Simulation summary

We ran PET-MAD-S 1.6 (machine-learned potential) on Ge3Si (R-3m) (+1% biaxial strain in the (0001) plane) and found that its volume is 22.5 Å³/atom. We ran PET-MAD-S 1.6+D3(BJ) (machine-learned potential) on KNbS$_{3}$ (R3m, No. 160) (+1.5% uniaxial strain along [0001]) and found that its volume is 23.5 Å³/atom. We ran SevenNet-l3i5 (machine-learned potential) on zinc orthotellurate (R3, No. 146) and found that its volume is 11.3 Å³/atom. As measured, Zn3TeO6 (C2/c) has a volume of 11.32 Å³/atom (293 K, diffraction). We ran PBE on Ga$_{5}$AlN$_{6}$ (Cm, No. 8) (at 2.5 GPa) and found that its volume is 11.4 Å³/atom. When LiSr$_{3}$IrO$_{6}$ (R$\bar{3}$c, No. 167) (+1% biaxial strain in the (0001) plane, other dimensions held) is calculated with PBE, the density of states within about 0.4 eV of the Fermi level is 0.368 states/eV per atom, the spin polarisation near the Fermi level is -59.79 % and the largest spin moment on one atom is 1.099 μB. We ran PBEsol on cubic perovskite cesium cadmium fluoride (-1% biaxial strain in the (001) plane) (remark: without LO-TO splitting) and found that its highest zone-center phonon frequency is 409 cm-1. We ran PBEsol on Sc$_{2}$InAlN$_{4}$ (R$\bar{3}$m, No. 166) and found that its lattice constant a is 3.145 Å, its lattice constant c is 30.36 Å, its density is 5.512 g/cm³, its mean distance to the nearest neighbour is 2.190 Å, its shortest distance from Sc to its first shell of neighbours is 2.207 Å and its longest distance from Sc to its first shell of neighbours is 2.230 Å. When BAlP$_{2}$ (P$\bar{4}$m2, No. 115) is calculated with PBEsol, the density is 2.639 g/cm³, the mean distance to the nearest neighbour is 2.110 Å, the lattice constant a is 3.469 Å, the lattice constant c is 5.215 Å and the mean distance from the B site to its 4 nearest neighbours is 2.043 Å. We ran LDA on orthorhombic sodium fluoroborate and found that its calculated band gap is 7.71 eV. We ran CHGNet 0.3.0 (machine-learned potential) on Mg$_{2}$CrSeO$_{8}$ (Amm2, No. 38) (remark: without LO-TO splitting) and found that its highest zone-center phonon frequency is 848 cm-1. We ran r2SCAN on vanadium dioxide (Fm$\bar{3}$m, No. 225) and found that its volume is 8.7 Å³/atom. In experiments on VO2 (P21/c), the volume is 9.84 Å³/atom (diffraction). When gallium antimonide-I (+1.5% biaxial strain in the (110) plane, other dimensions held) is calculated with PBEsol, the energy relative to the unstrained cell is 4.786 meV/atom and the mean in-plane stress, positive in tension is 1.691 GPa. We ran revPBE on L12 Pt$_{3}$In (Pm$\bar{3}$m, No. 221) (+1.6% biaxial strain in the (111) plane) and found that its density of states at the Fermi level is 0.788 states/eV per atom and its mean Fermi velocity is 3.917 10⁵ m/s. We ran EAM (force field) on Pt$_{2}$NiCu$_{3}$ (Cm, No. 8) (-1% biaxial strain in the (001) plane) and found that its energy relative to the unstrained cell is 2.312 meV/atom and its mean in-plane stress, positive in tension is -3.142 GPa. We ran SevenNet-l3i5 (machine-learned potential) on TlO4I (F-43m) and found that its volume is 24.4 Å³/atom. We ran LAK on K$_{3}$Re$_{2}$OBr$_{10}$ (I4/mmm, No. 139) and found that its density of states within about 0.4 eV of the Fermi level is 0.222 states/eV per atom, its spin polarisation near the Fermi level is -53.50 % and its largest spin moment on one atom is 1.359 μB. We ran WC on MgNi$_{4}$S$_{6}$ (R$\bar{3}$, No. 148) and found that its density of states within about 0.4 eV of the Fermi level is 0.605 states/eV per atom. We ran HSE06@PBE on TaSbS$_{5}$ (Pm, No. 6) and found that its calculated smallest direct gap is 1.313 eV. We ran PET-MAD-S 1.6 (machine-learned potential) on GaAlN2 (P3m1) (+1% biaxial strain in the (0001) plane) and found that its volume is 11.1 Å³/atom. When Hf$_{2}$ZrSiO$_{8}$ (Pmm2, No. 25) is calculated with PBE, the formation energy is -2.92 eV/atom. When Zr$_{2}$GeSiO$_{8}$ (I$\bar{4}$, No. 82) (-2% biaxial strain in the (100) plane) is calculated with HSE06@PBE, the calculated smallest direct gap is 6.199 eV. We ran HSE03 on a sheet of tin monoselenide (+2% biaxial strain in its plane) (remark: doubtful: the k-points may have missed a band edge, or a crossing of bands) and found that its ionization energy is 4.63 eV. We ran PBE on NbWSi$_{4}$ (C2/m, No. 12) and found that its lattice constant a is 8.667 Å, its lattice constant b is 3.256 Å, its lattice constant c is 6.517 Å, its density is 7.577 g/cm³, its mean distance to the nearest neighbour is 2.652 Å and its β of the conventional cell is 112.0 °. We ran GLLB-SC on Zn$_{2}$HfGeO$_{6}$ (R3, No. 146) (at 4 GPa) and found that its mean electron effective mass is 0.35 m_e. We ran PET-OMat-S (machine-learned potential) on GaAlNSb (P3m1, No. 156) and found that its formation energy is -0.35 eV/atom. We ran HSE06@PBE on H$_{2}$ZrTeO$_{6}$ (R$\bar{3}$, No. 148) and found that its calculated smallest direct gap is 5.046 eV. When titanium monoselenide (P6$_{3}$/mmc, No. 194) is calculated with PBEsol, the lowest optical phonon at the zone centre (negative if imaginary) is 174.6 cm⁻¹. We ran PBE on Ta3NbO10 (Amm2) and found that its mean electron effective mass is 0.88 m_e. When YGa$_{3}$ (Pm$\bar{3}$m, No. 221) is calculated with PBEsol, the bulk modulus is 77 GPa. We ran r2SCAN on zeta-Fe2N-type ditungsten carbide and found that its density of states within about 0.4 eV of the Fermi level is 0.460 states/eV per atom and its energy relative to the P-31m structure is -15.92 meV/atom. We ran PBEsol on Sn$_{2}$Ge$_{3}$Si$_{7}$ (Cm, No. 8) (+3% uniaxial strain along [001], other dimensions held) and found that its density of states within about 0.4 eV of the Fermi level is 0.201 states/eV per atom, its energy relative to the unstrained cell is 8.694 meV/atom and its uniaxial stress, positive in tension is 4.124 GPa. We ran revPBE on Fe$_{3}$Co$_{2}$Mn (P$\bar{3}$m1, No. 164) (+1.5% biaxial strain in the (0001) plane) and found that its density of states within about 0.2 eV of the Fermi level is 0.856 states/eV per atom, its spin polarisation near the Fermi level is 35.02 % and its largest spin moment on one atom is 2.609 μB.